[PBEsol0] GaAl2N3 in P3m1, #156: calculated E_gap = 4.9 eV; vs measured: GaAl2N3 (alloy, P63mc): band gap 4.87 eV (film, optical transmittance and reflectance)
[PW91] Mo6C5 in C2/m, #12, +1.6% (001) biaxial strain: D(E) averaged from about 0.4 eV below to about 0.4 eV above E_F = 0.609 states/eV per atom
[HSE06@PBE] Sb2SeTe2, two-dimensional crystal, +2.25% equibiaxial in-plane strain: calculated E_gap = 1.1 eV
[PBE+U] GdBiFe2O6 in Pmc2_1, #26: a-axis length = 7.821 Å, b = 5.440 Å, c = 5.687 Å
[PET-MAD-S 1.6+D3(BJ) (machine-learned potential)] MgCdZn2Se4 in Pm, #6: lowest ω_opt(Γ) (< 0 if imaginary) = 46.93 cm⁻¹
[r2SCAN] SnGe2N4 in P2_1/m, #11, -1.5% (100) biaxial strain: longest N–neighbour distance in the first coordination sphere = 2.046 Å, perpendicular strain ε_⊥ along the (100) normal = 1.436 %
[PET-OMat-S (machine-learned potential)] FeMn2Pt in Pmmm (remark: not the ground state): lowest ω_opt(Γ) (< 0 if imaginary) = 135.3 cm⁻¹
[HSE06@PBE] ZrO2 in Pca2_1, #29, -1.5% strain applied along the [010] axis: calculated minimum vertical band gap = 5.966 eV; vs measured: unstrained ZrO2 (monoclinic, P21/c): smallest direct gap 5.3 eV (electron energy loss spectroscopy)
[SCAN] BeGeP2 in I-42d, +3% uniaxial strain along [001]: calculated minimum vertical band gap = 1.665 eV
[PBE] wurtzite BeSe (remark: doubtful: it includes the strain energy of another functional's geometry): E − E_ZB = 6.09 meV atom⁻¹
[PBEsol] Ta2NbN3 in Imm2, +3.6% uniaxial strain along [001]: a-axis length = 2.902 Å, b = 17.12 Å, c = 5.256 Å, ρ_calc = 12.63 g/cc, mean distance to the closest neighbouring atom = 2.216 Å, min. Nb–1NN distance = 2.221 Å
[optB88-vdW] TaN in P6_3/mmc, #194: D(E) averaged from about 0.2 eV below to about 0.2 eV above E_F = 0.168 states/eV per atom, average Fermi velocity = 4.044 10⁵ m/s
[BLYP+D3] Mg2ZnO3 in P6_3/mmc, #194 (remark: doubtful: it includes the strain energy of another functional's geometry): heat of formation = -2.6 eV per atom
[SevenNet-0 (machine-learned potential)] K4SnTe4 in P-43m: heat of formation = -0.8 eV per atom
[PBEsol] chalcopyrite CuInSe2 in I-42d, -1.5% biaxial strain in the (001) plane (remark: without LO-TO splitting): maximum zone-center phonon frequency (no LO-TO splitting) = 216 cm⁻¹; vs measured: unstrained CuInSe2 (I-42d): highest zone-centre phonon 212 cm⁻¹ (unpolarised far-infrared reflectivity)
[LDA] NaH2As3O9 in P-1: calculated E_gap = 2.6 eV
[RPBE] ZrVC2 in P4/mmm: heat of formation = -0.5 eV per atom
[MACE-MPA-0 (machine-learned potential)] Fe5Mn3Pt2 in R-3m, #166: atomic volume = 13 Å³ per atom
[PBE+D3] SnSiS4 in P2: heat of formation = -0.5 eV per atom
[PBE] ZrCr6Ga6 in Immm, #71: a-axis length = 5.027 Å, b = 8.608 Å, c = 8.643 Å
[PBE+D3(BJ)] MoReSSe3 in P3m1, #156: heat of formation = -0.5 eV per atom
[r2SCAN] W2MoO9 in Cmmm, #65 (remark: doubtful: it includes the strain energy of another functional's geometry): heat of formation = -2.2 eV per atom
[rev-vdW-DF2] PbGeAs2 in R3m, #160, with the lattice vectors of PbSnAs2: calculated E_gap = 0.0 eV
[PET-MAD-S 1.6 (machine-learned potential)] Fe2Co in R32, #155, -0.75% (0001) biaxial strain: atomic volume = 10 Å³ per atom
[PBE] TiTaC2 in R-3m, #166, +1% strain applied along the [0001] axis: D(E) averaged from about 0.2 eV below to about 0.2 eV above E_F = 0.298 states/eV per atom, average Fermi velocity = 6.781 10⁵ m/s
[PBE] cubic PbTiO3 in Pm-3m, #221, optimization started from an orthorhombic Pmmm cell: atomic volume = 12 Å³ per atom; vs measured: PbTiO3 (P4mm): volume 12.62 Å³/atom (298 K, diffraction)
[HSE06@PBE] MgSiO3 in C2/m, #12: calculated E_gap = 6.6 eV; vs measured: MgSiO3 (enstatite, Pbca): band gap 8.8 eV (300 K, normal-incidence specular reflectance)
[SCAN] PdNiGeSi in Pmm2, #25 (remark: doubtful: it includes the strain energy of another functional's geometry): heat of formation = -0.4 eV per atom
[PBE] Ag2InSn in P4/mmm, #123: D(E) averaged from about 0.2 eV below to about 0.2 eV above E_F = 0.348 states/eV per atom, average Fermi velocity = 11.28 10⁵ m/s
[HSE06@PBE] HfSi4C5 in I-4, #82, with the lattice vectors of GeSi4C5: calculated E_gap = 2.5 eV
[WC] Mn2Co4TlGa in R-3m, #166: D(E) averaged from about 0.2 eV below to about 0.2 eV above E_F = 0.765 states/eV per atom, DOS spin polarization near E_F = 41.10 %, largest atomic spin magnetic moment = 2.849 μ_B
[PBE] MnFePt6 in P4/mmm, #123, +3% (001) biaxial strain, out-of-plane dimension fixed: mean distance to the closest neighbouring atom = 2.803 Å, min. Pt–1NN distance = 2.792 Å, longest Pt–neighbour distance in the first coordination sphere = 2.852 Å